First-principles data

We ran DFT (PBEsol) on Pd3 Pt1 S4 Se4 in #2 ((001) biaxial strain, ε = +1.5%) and found that its a is 5.642 Å, its unit cell dimension b is 5.770 Å, its cell length c is 7.331 Å, its theoretical density is 6.674 g/cm3, its average nearest-neighbour interatomic distance is 2.297 Å and its minimum distance from S to its nearest neighbors is 2.101 Å.
We ran DFT (PBE) on FeSe in P63/mmc (no spin) (remark: doubtful: it includes the strain energy of another functional's geometry) and found that its E − EFM (reference started ferromagnetic) is 231.7 meV per Fe atom.
When Co1 Ge1 Ni3 Si3 in #6 is calculated with PET-OMat-S (machine-learned potential), the mean atomic volume is 12.4 Å³ per atom.
We ran MACE-MPA-0 (machine-learned potential) on Fe5 Mn2 in #166 (remark: without LO-TO splitting) and found that its top zone-centre optical mode is 196 cm^-1.
Experiment gives EuCuO2 (R-3m) a = 3.632, c = 17.074 Å (powder XRD). When delafossite EuCuO2 is calculated with DFT (PBE), the a is 3.695 Å, the cell length c is 17.11 Å, the theoretical density is 6.095 g/cm3 and the average nearest-neighbour interatomic distance is 1.949 Å.
When Ge2 Ni1 Pd1 in #31 ((001) in-plane biaxial strain of +1.5%, no out-of-plane cell relaxation) is calculated with PET-OMat-S (machine-learned potential), the strain energy Es is 5.709 meV per atom and the average in-plane stress (tensile positive) is 3.846 GPa.
We ran DFT (PBE) on SbAlP2 in P-4m2 (remark: without LO-TO splitting) and found that its top zone-centre optical mode is 377 cm^-1.
We ran DFT (PBEsol) on MoNbN in P3m1 (on the lattice of TaNbN) and found that its average nearest-neighbour interatomic distance is 2.133 Å and its mean distance between the molybdenum site and the 3 closest atoms is 2.119 Å.
We ran DFT (PBEsol) on Al1 In1 Na2 in #216 and found that its mean density of states in a window of roughly ±0.2 eV centred on EF is 0.200 states/eV per atom, its Fermi-surface average of vF is 6.373 10⁵ m/s, its polycrystalline shear modulus in the Voigt-Reuss-Hill approximation is 17.26 GPa, its E_Hill is 43.42 GPa, its elastic stiffness constant C11 is 45.03 GPa and its elastic stiffness constant C12 is 22.37 GPa.
When Li1 Na1 Nb2 O6 in #146 ((0001) biaxial strain, ε = -3.6%) is calculated with DFT (PBEsol), the mean atomic volume is 10.8 Å³ per atom.
When Ga2 Ge1 Si3 in #22 is calculated with DFT (PBE), the mean atomic volume is 17.3 Å³ per atom.
We ran MACE-MPA-0 (machine-learned potential) on Bi1 Ga1 O2 Te1 in #107 and found that its lowest ω_opt(Γ) (< 0 if imaginary) is 55.76 cm^-1.
We ran PET-OMAD-S (machine-learned potential) on Al2 In1 N4 Sc1 in #25 and found that its enthalpy of formation is -1.07 eV atom⁻¹.
We ran DFT (r2SCAN) on Al2 Ga1 O6 Sc1 in #51 (Pmma atomic arrangement with 33% mixed pairs) and found that its mean atomic volume is 9.4 Å³ per atom.
When Al3 C5 Zr3 in #194 is calculated with DFT (PBE), the mean density of states in a window of roughly ±0.4 eV centred on EF is 0.091 states/eV per atom.
We ran DFT (PBEsol) on Cd4 Se1 Te3 in #25 and found that its mean atomic volume is 32.6 Å³ per atom.